Calculated properties

Within r2SCAN meta-GGA, NbWTiC₂ [R3m] (with the lattice vectors of TiWMoC₂) is found to have a theoretical energy gap of 0.0 eV.

Ni₅MnFe₂ [Pmmm] was studied in DFT (PBE), where its theoretical energy gap equals 0.0 eV.

Ga₃BAs₄ [P4̄3m] was studied in DFT (PBE), where its unit-cell edge length a equals 5.531 Å, its D_calc equals 5.099 g/cm3 and its average nearest-neighbour interatomic distance equals 2.288 Å.

AlGaInAs₃ [P3m1] was studied in rSCAN, where its theoretical energy gap equals 0.5 eV.

TiO₂ (titanium dioxide) [Fd3̄m] (under 4.5 GPa) was studied in Buckingham (force field), where its atomic volume equals 24 Å³/atom. Experimentally, TiO2 (P42/mnm) at ambient pressure has a volume of 10.39 Å³/atom (diffraction).

Within r2SCAN+rVV10, ReMoW₂S₈ [P6̄m2] (+4.5% shear deformation between [11̄00] and [0001]) is found to have an electronic DOS in a window of about ±0.4 eV centered on the Fermi energy of 0.242 states/eV per atom.

Within PET-OMAD-S (machine-learned potential), ScInAl2O6 [R3] (-1% biaxial strain in the (0001) plane) is found to have an energy relative to the unstrained structure of 2.899 meV/atom and a mean in-plane normal stress in the tension-positive convention of -4.685 GPa.

Within mBJ, InSc₂YN₄ [I4/mmm] is found to have a CBM effective mass of 0.47 m_e.

Nb₂CN [Imm2] (+1.5% biaxial strain parallel to (010)) was studied in DFT (PBE), where its longest C bond length in the first coordination shell equals 2.290 Å and its out-of-plane strain normal to (010) equals -0.429 %.

Pd2Ir2GeSi3 [Pm] was studied in DFT (PBE), where its E_form equals -0.6 eV atom⁻¹.

wurtzite CdSe [P63mc] (-2.4% biaxial strain in the (0001) plane) was studied in DFT (PBE) (remark: without LO-TO splitting), where its highest optical phonon frequency at Γ equals 178 cm^-1.

LiH2OCl [Cmcm] (+0.75% biaxial strain in the (100) plane) was studied in r2SCAN meta-GGA (remark: without LO-TO splitting), where its highest optical phonon frequency at Γ equals 3526 cm^-1.

Within MACE-MPA-0 (machine-learned potential), a sheet of Al2SeS (+2% biaxial strain in its plane) (remark: without LO-TO splitting) is found to have a highest optical phonon frequency at Γ of 413 cm^-1.

Ga₂PSb [R3m] (with the lattice vectors of In₂PSb) was studied in PET-MAD-S 1.6 (machine-learned potential), where its lowest Γ-point phonon frequency excluding acoustic modes (imaginary reported as negative) equals 68.11 cm^-1.

zinc blende cadmium sulfide [F4̄3m] was studied in PW91, where its atomic volume equals 26 Å³/atom. Measurements on it find a volume of 24.81 Å³/atom (diffraction).

Ir₂Ag₃LiO₆ [C2/m] (uniaxial [010] strain of -3%) was studied in DFT (PBEsol), where its magnetization M equals 0.0 μB/atom.

Within DFT (PBEsol), FeRu [Cmmm] (under 16 GPa) is found to have an electronic DOS in a window of about ±0.2 eV centered on the Fermi energy of 1.260 states/eV per atom, a mean carrier speed at the Fermi energy of 3.815 10⁵ m/s, a spin polarization around the Fermi energy of -2.24 % and a maximum local spin moment of 2.562 μB.

RhHfGe [P6̄2m] was studied in r2SCAN meta-GGA, where its unit-cell edge length a equals 6.572 Å, its unit-cell parameter c equals 3.910 Å, its D_calc equals 12.06 g/cm3, its average nearest-neighbour interatomic distance equals 2.604 Å, its distance from germanium to the closest atom in its first coordination shell equals 2.517 Å and its longest Ge bond length in the first coordination shell equals 2.800 Å. When it is measured, a = 6.591, c = 3.882 Å (X-ray powder diffraction).

Pb₂ZrTiO₆ (PZT 50/50) [P4/mmm] was studied in r2SCAN meta-GGA (remark: doubtful: it includes the strain energy of another functional's geometry), where its E_form equals -2.6 eV atom⁻¹.

Si₁₁GeN₁₆ [P1] was studied in DFT (PBEsol), where its E_form equals -1.2 eV atom⁻¹.

VZrS₄ [P6̄m2] (+1% biaxial strain parallel to (0001)) was studied in r2SCAN meta-GGA, where its magnetization M equals 0.2 μB/atom.

Within SCAN, B2 cesium bromide (under 2 GPa) is found to have a CBM effective mass of 0.50 m_e.

AgSe₃ [P4/mmm] was studied in PBE+D4, where its bulk modulus K equals 63 GPa.

NbTaLi₂O₆ [R3] (under 7.5 GPa) was studied in PET-OMat-S (machine-learned potential), where its atomic volume equals 11 Å³/atom.